Calculated properties

Crystal & Symmetry & Case & measured & Theory & Theoretical electronic band gap [eV] \\
\hline
Pt$_3$NiGe$_2$Si$_2$ & Pm & [001] axis strained uniaxially by +1.2% & - & vdW-DF-cx & 0.0 \\
hexagonal lithium peroxide & P6$_3$/mmc & +1.5% biaxial strain parallel to (0001) & unstrained LiO (P63/mmc): optical gap 3.0 eV (powder, 295 K, UV/Vis diffuse reflectance) & r²SCAN & 2.9 \\